DFT results

In2Au4Sb [R-3m, rhombohedral], (10-11) surface plane, 12.5 Å film / DFT-PBEsol / E_surf: 0.51 J/m2
ZnAgZr6 [Pm-3, cubic] / DFT-PBEsol / volume: 20.2 Å3/atom
Au2Cu2Ni5 [Immm, orthorhombic] / WC / calculated VBM–CBM gap: 0.00 eV
CaFeGe2O6 [C2/c] / MACE-MPA-0 (machine-learned potential) / bulk modulus B_0: 94 GPa
Zn6S2SeTe3 [Cm, monoclinic] / PET-OMat-S (machine-learned potential) / polycrystalline shear modulus in the Voigt-Reuss-Hill approximation: 25.62 GPa / E_VRH: 65.73 GPa / highest phonon frequency at q = 0 for the cell used in the calculation: 280.6 cm⁻¹ / Poisson's ratio ν_H in the Hill approximation: 0.283 / polycrystalline longitudinal sound velocity: 4.099 km/s / shear sound speed (polycrystalline): 2.256 km/s
CaTlBr3, sheet / r2SCAN+D4 / conduction band minimum below the vacuum level: 2.43 eV
ordered InP0.25As0.75 [Pmn21, orthorhombic] / PET-MAD-S 1.6 (machine-learned potential) / E_form: -0.38 eV atom⁻¹
CuLa2SbS5 [Ima2, orthorhombic], bismuth replacing antimony, 1 in 4 / HSEsol / calculated maximum gap around the Fermi energy: 2.268 eV / calculated electronic gap between occupied and empty levels: 2.268 eV; vs experiment: undoped CuLa2SbS5 (Ima2): band gap = 2.06 eV
Cd2MgSe3 [Cm, monoclinic], sulfur replacing selenium (site 2 of 6), 1 in 12 / DFT (LDA) / calculated maximum gap around the Fermi energy: 0.871 eV / calculated electronic gap between occupied and empty levels: 0.871 eV
Pd5Au7, (100) film, about 13 Å thick ({10-12} on the underlying hexagonal axes), with Ag for the outermost Au / DFT-r2SCAN / calculated VBM–CBM gap: 0.00 eV
Hf2AsP [R-3m] / DFT-PBEsol / density of states within about 0.4 eV of the Fermi energy: 0.396 states/eV per atom
InScLa [P4/nmm, tetragonal] / SOGGA / density of states within about 0.4 eV of the Fermi energy: 1.247 states/eV per atom